Ca2Mn3ReO16 (calcium manganese rhenium oxide) (space group Cm) | r2SCAN+rVV10 (remark: doubtful) | orientationally averaged effective hole mass (harmonic average) 3.485 m_e
BiNbO4 (bismuth niobium oxide) (space group I4_1/a) | r²SCAN | theoretical max. energy gap near EF 3.238 eV | theoretical energy gap between occupied and unoccupied states 3.238 eV [measured: BiNbO4 (phase not stated): band gap 3.5 eV]
In3CuP2S2 (space group P-4m2), chlorine replacing sulfur, sublattice concentration 1/8 | r²SCAN | theoretical max. energy gap near EF 0.303 eV | theoretical energy gap between occupied and unoccupied states 0.000 eV
intermetallic Zr2CrZn (space group P4/mmm), iron replacing chromium, sublattice concentration 1/8 | PBEsol+DMFT | largest persistent d-electron local moment in the paramagnet 2.493 μ_B | highest instantaneous on-site magnetic moment of the d electrons 3.055 μ_B
SnPt3S8 (tin platinum sulfide) (space group P-3m1) | DD-RSH-CAM | theoretical electronic band gap 1.41 eV
geikielite (MgTiO3) (space group R-3), Cr substituting for Mg, 1 in 14 | r2SCAN+rVV10 | net spin magnetization integrated over the cell 4 μ_B | largest atomic spin magnetic moment 2.796 μ_B
Bi2Se2ClI (space group P3m1), tellurium replacing iodine, sublattice concentration 1/4 | r2SCAN+D3(BJ) | net spin magnetization integrated over the cell 1 μ_B | largest atomic spin magnetic moment 0.321 μ_B
Ge7S2Se3Te2 (space group Cm), arsenic replacing tellurium (site 2 of 2), sublattice concentration 1/6 | HSE06 | substitution energy 0.46 eV
GaAl3Sb4 (space group Cc) | OFR2 | theoretical max. energy gap near EF 1.138 eV | theoretical energy gap between occupied and unoccupied states 1.138 eV
KO3Br(11-20) surface (space group R3m), 11.9 Å thick film | r²SCAN | average nearest-neighbor distance 1.890 Å | slab thickness between the outermost nuclei 10.86 Å | shortest interatomic contact 1.665 Å
Zr5CN4 (space group Immm), neutral interstitial boron atom, 30-atom simulation cell, with respect to the elemental phases | MACE-MPA-0 (machine-learned potential) | energy of formation 3.35 eV
Na2InGaS4 (space group I-4) | PBEsol+D3 | electron effective mass m* 0.32 m_e
BaGe7P12 (space group R-3) | r²SCAN | theoretical max. energy gap near EF 1.278 eV | theoretical energy gap between occupied and unoccupied states 1.278 eV [measured: band gap 1.6 eV (powder, diffuse reflectance)]
intermetallic Sc4Ru3Fe(100) surface (space group I4/mmm), 11.2 Å thick film | r2SCAN+rVV10 | magnetic moment per atom 0.40 μB per atom
CdPb4S3Se2(100) surface (space group I4mm), 8.4 Å thick film | LDA | VBM depth below vacuum 4.98 eV
CaLa2ZrO6 (calcium lanthanum zirconium oxide) (space group R3), hafnium replacing lanthanum (site 2 of 2), sublattice concentration 1/6 | PBEsol | net spin magnetization integrated over the cell 1 μ_B | largest atomic spin magnetic moment 0.315 μ_B